Simulation summary

Q: What does r2SCAN+U give for BiMnO(PO4) (P2_1/c)?
A: The largest atomic moment is 4.21 μB, the magnetisation is 0.00 T and the lead of parallel spins over the best other order is -2 meV per magnetic atom.

Task: estimate the DFT (PBEsol) result for TiMo2In2C2 (P6_3/mmc).
Answer: bulk modulus 171 GPa

Task: estimate the DFT (r2SCAN) result for lithium zirconate (Li2ZrO3) (Fddd).
Answer: electron hopping barrier 0.24 eV

Task: estimate the DFT (r2SCAN) result for VCuSi (P4/nmm).
Answer: net moment 0.00 μB per atom

Task: estimate the an estimate of Ce³⁺'s light (PBEsol ΔSCF and a learned potential's force constants) result for Sr2LaAlO5 (Ima2).
Answer: estimated Stokes shift of Ce³⁺ 0.25 eV and estimated width of each of Ce³⁺'s two emission bands at 300 K 205 meV

Q: What does DFT (r2SCAN) give for HfFe6Ge6 (Immm)?
A: The energy of formation is -0.16 eV per atom.

Task: estimate the a photovoltaic cell's simulation (drift-diffusion, with HSE06's gap and AMSET on r2SCAN's bands) result for BaTmCuS3 (Cmcm) (light: sun, lifetime: 1, gap: HSE06, bands: semilocal).
Answer: cell efficiency in sunlight 4 %, open-circuit voltage in sunlight 1.27 V, short-circuit current per watt in sunlight 41 mA/W and fill factor in sunlight 76 %

Q: What does DFT (r2SCAN) give for PrRu2Si2 (P4/nmm)?
A: The root-mean-square Fermi velocity is 4.38 10⁵ m/s, the plasma frequency along a is 4.40 eV, the plasma frequency along b is 4.40 eV and the plasma frequency along c is 3.12 eV.

Task: estimate the the study of adsorption in HSE06+D4 (starting from r2SCAN's structures) result for the (10-10) surface of Zr5CSb3 (P63/mcm).
Answer: adsorption energy of H by HSE06+D4 -1.06 eV

Task: estimate the DFT (PBEsol) result for Zr2TaSi2 (P4/mbm).
Answer: energy of formation -0.91 eV per atom

Q: What does DFT (r2SCAN) give for TiNbGaGe3 (C2)?
A: The net moment is 0.00 μB per atom.

Task: estimate the DFT (r2SCAN) result for As on Se's site in Na4Zn3Se5 (Pnma).
Answer: room-temperature width of the acceptor's emission band 0.41 eV

Q: What does r2SCAN, with faces that a learned potential relaxed and DFT didn't give for BaReAsO7 (P2_1)?
A: The formation energy of a 5 nm particle, from slabs that a learned potential relaxed and DFT didn't is -1.989 eV per atom.

Q: What does r2SCAN+rVV10 give for the K2NH2(201) surface (C2)?
A: The work function is 2.25 eV.

Q: What does r2SCAN+rVV10 give for Be3SiPS2Cl3 (C222)?
A: The net moment is 0.00 μB per atom.

Task: estimate the r2SCAN+U result for the β-Cu3Fe4V6O24(001) surface.
Answer: ionization potential 7.43 eV

Q: What does DFT (r2SCAN) give for CoRu15Si16 (Fm-3m)?
A: The largest atomic moment is 1.15 μB, the magnetisation is 0.00 T, the size of the spin polarisation at Fermi level is 0.00 % and the lead of parallel spins over the best other order is -7 meV per magnetic atom.

Task: estimate the DFT (r2SCAN) result for BaMg2Cu9 (R-3m).
Answer: volume 15.2 Å³ per atom

Task: estimate the DFT (r2SCAN) result for the (211) surface of ZrIr (Pnma).
Answer: surface energy 1.93 J/m²

Task: estimate the r2SCAN+rVV10 result for C4H (P-3m1).
Answer: calculated band gap 3.95 eV

Q: What does DFT (r2SCAN) give for the (10-13) surface of Ba23HgSb8(BO3)8 (P3m1) (remark: may be polar)?
A: The surface energy is 0.63 J/m².

Task: estimate the hybrid DFT (HSE06) result for Al2(CN2)3 (R-3c).
Answer: energy of formation -0.42 eV per atom

Task: estimate the DFT (PBEsol) result for Ca3Al2Ge3O12 garnet.
Answer: shear modulus 87 GPa and Young's modulus 219 GPa

Task: estimate the r2SCAN+rVV10 result for the NaTl5Sr9O12(0001) surface (P31m).
Answer: surface energy 0.18 J/m²